Crystal; Space group; Case; Functional; Remark; Result; observed
YN; P63/mmc; -; AM05; -; "calculated widest gap in the density of states around E_F 0.628 eV; calculated E_gap (HOMO-LUMO) 0.628 eV"; YN (Fm-3m): band gap 1.5 eV
ordered KTa0.5Nb0.5O3; P4/mmm; point defect O_i^0, cell size N_atoms = 30; DFT-LDA; -; "calculated widest gap in the density of states around E_F 0.255 eV; calculated E_gap (HOMO-LUMO) 0.255 eV"; undoped KTa0.5Nb0.5O3 (alloy): band gap 3.6 eV
ordered Cd0.5Hg0.5Se0.5Te0.5; Pmm2; point defect v_Se^0, cell size N_atoms = 32; DFT-LDA; -; "calculated widest gap in the density of states around E_F 0.566 eV; calculated E_gap (HOMO-LUMO) 0.566 eV"; -
Nb2YLaO8; C2; point defect v_O^0 (site 1 of 4), cell size N_atoms = 24; DFT (PBEsol); -; "calculated widest gap in the density of states around E_F 2.559 eV; calculated E_gap (HOMO-LUMO) 0.856 eV"; -
beta-silicon nitride; P63/m; point defect S_N (site 1 of 2), sublattice concentration 1/24; r2SCAN+D3(BJ); -; "calculated widest gap in the density of states around E_F 3.603 eV; calculated E_gap (HOMO-LUMO) 0.000 eV"; undoped Si3N4 (amorphous): band gap 5.0 eV (stoichiometric)
ordered Ga0.5Al0.5N; P3m1; point defect C_N (site 5 of 6), 5.56% C-doped; DFT (PBE); doubtful; calculated widest gap in the density of states around E_F 2.286 eV; -
ZrPI; -; point defect Zr_I^0 in a sheet, cell size N_atoms = 36; PBE0@PBE; doubtful; calculated widest gap in the density of states around E_F 1.269 eV; -
sodium bismuth titanate; C2/m; -; HSE06+D3(BJ)-ATM; -; "calculated widest gap in the density of states around E_F 4.144 eV; calculated E_gap (HOMO-LUMO) 4.144 eV"; NaBiTi2O6 (alloy, R3c): band gap 3.26 eV (diffuse reflectance)
Sn2ZrS6; P-3m1; point defect Ta_Zr, sublattice concentration 1/4; PBE0; -; "calculated widest gap in the density of states around E_F 1.128 eV; calculated E_gap (HOMO-LUMO) 0.000 eV"; -
Mg2SnSiN4; I-4; -; HSE06 hybrid DFT; -; "calculated widest gap in the density of states around E_F 3.433 eV; calculated E_gap (HOMO-LUMO) 3.433 eV"; -
Sb2Se2Te; -; sheet, under -1.6% of biaxial strain in its plane; DFT-LDA; -; "calculated widest gap in the density of states around E_F 0.760 eV; calculated E_gap (HOMO-LUMO) 0.760 eV"; -
Al3NP2; P3m1; point defect C_N, sublattice concentration 1/4; PBE+D3(BJ); -; "calculated widest gap in the density of states around E_F 0.448 eV; calculated E_gap (HOMO-LUMO) 0.000 eV"; -
SnSi4C5; R3m; -; DFT (PBEsol); -; "calculated widest gap in the density of states around E_F 0.635 eV; calculated E_gap (HOMO-LUMO) 0.635 eV"; -
monoclinic hafnium oxide; -; point defect v_O^0 (4-fold site), cell size N_atoms = 24; HSE06@PBE; -; "calculated widest gap in the density of states around E_F 3.007 eV; calculated E_gap (HOMO-LUMO) 2.312 eV"; undoped HfO2 (P21/c): band gap 5.9 eV
YScInN3; P3m1; neutral Sc-on-In antisite, 24-atom cell; HSE06 hybrid DFT; -; "calculated widest gap in the density of states around E_F 1.984 eV; calculated E_gap (HOMO-LUMO) 1.984 eV"; -
Al2GaSb3; P3m1; point defect v_Al^0 (site 2 of 2), cell size N_atoms = 24; LAK; -; "calculated widest gap in the density of states around E_F 0.683 eV; calculated E_gap (HOMO-LUMO) 0.000 eV"; -
Al3Ga2InAs6; P1; -; DFT (PBEsol); -; "calculated widest gap in the density of states around E_F 0.609 eV; calculated E_gap (HOMO-LUMO) 0.609 eV"; -
ordered Hf0.5Zr0.5O2; Pc; point defect v_O^0 (site 4 of 4), cell size N_atoms = 24; PBE0@PBE; -; "calculated widest gap in the density of states around E_F 3.797 eV; calculated E_gap (HOMO-LUMO) 2.362 eV"; -
HfZrTi2O8; I-4; -; DFT (PBE); -; "calculated widest gap in the density of states around E_F 3.141 eV; calculated E_gap (HOMO-LUMO) 3.141 eV"; -
Ti3N2O3; Cm; Nb substituting for Ti (site 5 of 6), 8.33% Nb; DFT (PBE); -; "calculated widest gap in the density of states around E_F 1.638 eV; calculated E_gap (HOMO-LUMO) 0.000 eV"; -
Ga2AlAs3; P3m1; neutral Al vacancy, 54-atom cell; HSE06 hybrid DFT; -; "calculated widest gap in the density of states around E_F 0.629 eV; largest atomic spin magnetic moment 0.268 μ_B"; -
ordered MgGe0.5Si0.5N2; P21; -; AM05; -; "calculated widest gap in the density of states around E_F 3.527 eV; calculated E_gap (HOMO-LUMO) 3.527 eV"; -
zinc sulfide; Imm2; point defect P_S, 25% P doping, +0.75% biaxial strain in the (110) plane; PW91; -; "calculated widest gap in the density of states around E_F 2.192 eV; calculated E_gap (HOMO-LUMO) 0.000 eV"; undoped ZnS (zincblende, F-43m): band gap 3.54 eV (300 K, direct)
Al2YLaO6; R32; -; PW91; -; "calculated widest gap in the density of states around E_F 4.540 eV; calculated E_gap (HOMO-LUMO) 4.540 eV"; -
magnesium oxide; P42/mnm; -; LAK; -; "calculated widest gap in the density of states around E_F 4.412 eV; calculated E_gap (HOMO-LUMO) 4.412 eV"; MgO (Fm-3m): band gap 7.83 eV
Ge5N8Si; Pm; cerium dopant on a germanium site (site 3 of 5), 10% Ce substitution; mBJ; -; "calculated widest gap in the density of states around E_F 1.707 eV; calculated E_gap (HOMO-LUMO) 1.707 eV"; -
ZnTe; P6422; Bi substituting for Te, 1 in 12; DFT (PBEsol); -; "calculated widest gap in the density of states around E_F 0.248 eV; calculated E_gap (HOMO-LUMO) 0.000 eV"; undoped ZnTe (F-43m): band gap 2.39 eV (2 K)
TiSi2O6; C222; -; HSE03; -; "calculated widest gap in the density of states around E_F 5.769 eV; calculated E_gap (HOMO-LUMO) 5.769 eV"; -
GeSi5C5Sn; R3; point defect In_Si (site 2 of 3), sublattice concentration 1/10; PBE+D3; -; "calculated widest gap in the density of states around E_F 1.055 eV; calculated E_gap (HOMO-LUMO) 0.000 eV"; -
Zn5MgO6; Cm; point defect v_O^0 (site 3 of 6), cell size N_atoms = 36; PBE0@PBE; -; "calculated widest gap in the density of states around E_F 3.462 eV; calculated E_gap (HOMO-LUMO) 3.462 eV"; -
ordered In0.5Al1.5O3; R3; point defect Zn_Al (site 1 of 3), sublattice concentration 1/12; PBEsol0; -; "calculated widest gap in the density of states around E_F 4.401 eV; calculated E_gap (HOMO-LUMO) 0.000 eV; net μ_spin per cell 1 μ_B; largest atomic spin magnetic moment 0.103 μ_B"; -
ordered YSc0.5In0.5N2; I-4m2; point defect Pb_In, sublattice concentration 1/4; r2SCAN meta-GGA; -; "calculated widest gap in the density of states around E_F 0.333 eV; calculated E_gap (HOMO-LUMO) 0.000 eV"; -